Simulation summary

| formula | space group | case | functional | remark | result | expt. |
|---|---|---|---|---|---|---|
| yttrium dialuminide | Fd-3m | under an applied pressure of 2 GPa | r²SCAN | - | near-Fermi-level density of states (DOS, window half-width ≈ 0.2 eV) 0.557 states/eV per atom; melting temperature 2027 K | YAl2 (Fd-3m) at ambient pressure: melting point 1758 K |
| Cu2ZnTiS4 | Pmn21 | - | PBEsol | without LO-TO splitting | highest Γ-point phonon frequency 429 1/cm | - |
| Pb3Si5 | P3m1 | at the lattice parameters of Pb3Ge5 | PBE | - | near-Fermi-level density of states (DOS, window half-width ≈ 0.2 eV) 0.304 states/eV per atom | - |
| ordered Hg0.5Zn0.5Te | R3m | - | PBEsol | - | lattice parameter along the a axis 4.448 Å; lattice parameter c 21.85 Å; mass per unit volume 6.937 g/cm³; mean nearest-neighbour distance 2.681 Å; minimum first-shell distance around Te 2.627 Å; longest Te–X distance (X = first-shell neighbor) 2.797 Å | - |
| Zn3SSe2 | Cmc21 | ε_biax = -4.5% in the (100) plane | HSE06@PBE | - | calculated electronic band gap 2.8 eV | - |
| NbMo2N3 | P-6m2 | ε_biax = -0.5% in the (10-10) plane | r²SCAN | - | lattice parameter c 17.10 Å; mass per unit volume 8.856 g/cm³; mean nearest-neighbour distance 2.184 Å; minimum first-shell distance around Nb 2.213 Å; longest Nb–X distance (X = first-shell neighbor) 2.217 Å; ε⊥ (normal to the (10-10) plane) 0.442 % | - |
| NaCl-type yttrium monoselenide | - | - | AM05 | - | near-Fermi-level density of states (DOS, window half-width ≈ 0.2 eV) 0.496 states/eV per atom; average band velocity magnitude at EF 8.478 10⁵ m/s; orientationally averaged unscreened plasma frequency 6.498 eV; ρ × λ (directional average) 10.55 10⁻¹⁶ Ω m² | - |
| Mg4ZrN4 | P-43m | - | PET-MAD-S 1.6 (machine-learned potential) | without LO-TO splitting | highest Γ-point phonon frequency 669 1/cm | - |
| antifluorite Mg2Ge | Fm-3m | - | HSE06@PBE | - | calculated electronic band gap 0.5 eV | band gap 0.55 eV (cubic) |
| L1₁-ordered CuPt | - | - | PBEsol | - | near-Fermi-level density of states (DOS, window half-width ≈ 0.2 eV) 0.418 states/eV per atom; average band velocity magnitude at EF 7.453 10⁵ m/s | - |
| W2MoSi6 | C222 | (001)-plane biaxial strain: +1.5%, cell clamped out of plane | PBEsol | - | energy difference ΔE with respect to the unstrained lattice 9.289 meV atom⁻¹; mean in-plane stress σ∥ (positive = tensile) 7.296 GPa | - |
| CoPt3GeSi3 | Pm | - | r²SCAN | - | near-Fermi-level density of states (DOS, window half-width ≈ 0.2 eV) 0.262 states/eV per atom | - |
| ordered W0.25Mo0.75N | Cmce | - | AM05 | doubtful: the cells may differ in a second way, such as a distortion that only some of them made, so their differences needn't come from the stated change | ΔEf -0.7 eV atom⁻¹ | - |
| W4S3Se5 | P3m1 | P3m1 order with 15% unlike pairs | PBE+D3(BJ) | - | ΔEf -0.7 eV atom⁻¹ | - |
| ordered Ge0.2Si0.8 | C2/m | +3% [010] uniaxial strain | LDA | - | harmonic mean of the directional hole effective masses 0.189 mₑ | - |
| ordered W0.5Mo0.5O3 | P4/mmm | - | PET-MAD-S 1.6 (machine-learned potential) | - | elastic stiffness constant C44 62.96 GPa | - |
| Ga3Al2NAs4 | R3m | - | LDA | - | near-Fermi-level density of states (DOS, window half-width ≈ 0.2 eV) 0.075 states/eV per atom | - |
| SnSi5C6 | P3m1 | (0001)-plane biaxial strain: +2.25%, cell clamped out of plane | PBE | doubtful | energy difference ΔE with respect to the unstrained lattice 17.34 meV atom⁻¹ | - |
| ordered In0.5Ga0.25Al0.25N | I-4 | - | r²SCAN | - | volume per atom 13 Å³/atom | - |
| tungsten telluride | - | two-dimensional (2D) nanosheet, uniaxially strained in-plane by +1.6%, normal to a shortest lattice vector, remaining dimensions unchanged | PBEsol | - | EA 3.7 eV | - |
| Sc2AlN3 | I4/mmm | +1% [110] uniaxial strain | PBE | without LO-TO splitting | highest Γ-point phonon frequency 702 1/cm | - |
| BiCoO2S | Pmm2 | under an applied pressure of 4.5 GPa | HSE06 | - | highest spin moment of any atom 1.768 μ_B | - |
| ordered InAs0.6Sb0.4 | C2 | - | PET-OMAD-S+D3(BJ) (machine-learned potential) | - | shear modulus (VRH average) 22.63 GPa; VRH Young's modulus 59.49 GPa | - |
| In2PI | P-6m2 | under an applied pressure of 1 GPa | rev-vdW-DF2 | - | volume strain εV -6.327 % | - |
| MgLiBi | P4/nmm | - | PBE+D4 | - | calculated electronic band gap 0.0 eV | MgLiBi (antifluorite type, F-43m): band gap 0.4 eV |
| PbHg2SSe2 | P-3m1 | - | revPBE | - | near-Fermi-level density of states (DOS, window half-width ≈ 0.2 eV) 0.167 states/eV per atom | - |
| Hf3CN2 | C2/m | C2/m chemical order, 39% hetero-pairs | PBE | - | volume per atom 12 Å³/atom | - |
| ordered CdZr0.5Ti0.5O3 | P4/mmm | - | MACE-MPA-0 (machine-learned potential) | - | ΔEf -2.2 eV atom⁻¹ | - |
| TiMoSSe3 | P3m1 | at the lattice parameters of WMoSSe3 | LDA | - | near-Fermi-level density of states (DOS, window half-width ≈ 0.2 eV) 0.280 states/eV per atom | - |
| ordered Ga0.25Al0.75 | Cmmm | - | WC | - | bulk modulus K 76 GPa | - |
| Cs6CoZnCl10 | I-42m | - | PBEsol | - | lattice parameter along the a axis 9.126 Å; lattice parameter c 14.29 Å; mass per unit volume 3.562 g/cm³; mean nearest-neighbour distance 2.769 Å; minimum first-shell distance around Cl 2.221 Å; longest Cl–X distance (X = first-shell neighbor) 3.572 Å | - |
| W2CTa | R-3m | - | PET-OMAD-S (machine-learned potential) | - | elastic stiffness constant C11 358.7 GPa; elastic stiffness constant C12 197.4 GPa; elastic stiffness constant C13 227.9 GPa; elastic stiffness constant C33 358.8 GPa; elastic stiffness constant C44 -6.61 GPa | - |